First-principles data

Al2C2Cr3Mo in P3m1 by PBEsol -> density of states within about 0.2 eV of the Fermi energy 0.751 states/eV per atom
L10 CoPt in P4/mmm, (001) in-plane biaxial strain of -1.5% by WC -> density of states within about 0.2 eV of the Fermi energy 1.013 states/eV per atom, avg. Fermi velocity vF 4.084 10⁵ m/s, spin polarization near the Fermi level -59.86 %, highest spin moment of any atom 1.791 Bohr magnetons; vs experiment: CoPt (P4/mmm): ordered moment = 1.7 μB (for Co, on a powder)